Simulation summary

When NbZr$_{2}$Zn$_{3}$ (#123) is calculated with HISS, the V/N is 17.6 A^3/atom.
When TiW4 (R-3m) is calculated with r²SCAN+SOC, the V/N is 15.8 A^3/atom.
We ran HSE06 on rock-salt zirconium nitride (under biaxial strain of -1.6% in the (111) plane) and found that its V/N is 11.7 A^3/atom. Experiment gives unstrained ZrN (Fm-3m) a volume of 11.99 Å³/atom (diffraction).
We ran r²SCAN+D3(BJ) on Ta3S2 (I4/mmm) and found that its V/N is 17.0 A^3/atom. Experimentally, Ta3S2 (Aem2) has a volume of 18.05 Å³/atom (diffraction).